Computed values

* LiPdH2 (space group P4/mmm): PBEsol mean atomic volume 7.7 Å³/atom
* ZnTaNbO6 (space group P1): HSE06 mean atomic volume 13.2 Å³/atom
* CdIn4P4S (space group R3m): r²SCAN mean atomic volume 25.7 Å³/atom
* ordered Mg0.125Cd0.875Te (space group F-43m): r2SCAN+rVV10 mean atomic volume 34.4 Å³/atom
* CsSn3Sb3 (space group Pnma): HSE06 mean atomic volume 38.2 Å³/atom
* Ba2BiHgO6 (space group Fm-3m): r2SCAN+rVV10 mean atomic volume 15.5 Å³/atom
* Na8Be6Si41 (space group Pmm2): r²SCAN mean atomic volume 19.1 Å³/atom
* brannerite-type manganese metavanadate (space group C2/m): r2SCAN+U mean atomic volume 11.3 Å³/atom [experiment: volume = 11.39 Å³/atom (diffraction)]
* HgGa2SiP4 (space group Pmn21): HSE06 mean atomic volume 20.8 Å³/atom
* Ba5C24F8 (space group P-3): r²SCAN mean atomic volume 13.1 Å³/atom
* Fe4Pd3Pt (space group P4/mmm): r²SCAN mean atomic volume 13.8 Å³/atom
* DyFe2Co9 (space group P4/mbm): r²SCAN mean atomic volume 12.4 Å³/atom
* alpha-PbO2-type titania: r2SCAN+rVV10 mean atomic volume 10.2 Å³/atom [experiment: TiO2 (P42/mnm): volume = 10.40 Å³/atom (diffraction)]
* SrTa4O8 (space group Pmm2): r²SCAN mean atomic volume 12.5 Å³/atom
* In4Ga3Al3O12N2 (space group P-6m2): r²SCAN mean atomic volume 11.1 Å³/atom
* TlBaLaSc2Se2S4 (space group P-1): r²SCAN mean atomic volume 25.4 Å³/atom
* ScRh2In (space group I4/mmm): r²SCAN mean atomic volume 16.4 Å³/atom
* nitratine (sodium nitrate) (space group R-3c): r²SCAN mean atomic volume 12.1 Å³/atom [experiment: volume = 12.28 Å³/atom (diffraction)]
* LiGaAl3P3S2 (space group Cmc21): r2SCANh mean atomic volume 20.2 Å³/atom
* ordered Hg0.75Cd0.25O (space group P-43m): HSEsol mean atomic volume 16.8 Å³/atom
* ScGeAsO6 (space group P312): r²SCAN mean atomic volume 10.3 Å³/atom
* Mg2MnIrO6 (space group R3): r²SCAN mean atomic volume 9.9 Å³/atom
* Ca3NdO4 (space group Pm-3m): r²SCAN mean atomic volume 14.4 Å³/atom
* VW2Si6 (space group I4/mmm): r²SCAN mean atomic volume 13.1 Å³/atom